Benchmark for CsTiP2O7 (P21/c)

Volume
- calculated, r2SCAN+U: 14.74 Å³/atom
- experiment: 14.48 Å³/atom (153 K, diffraction)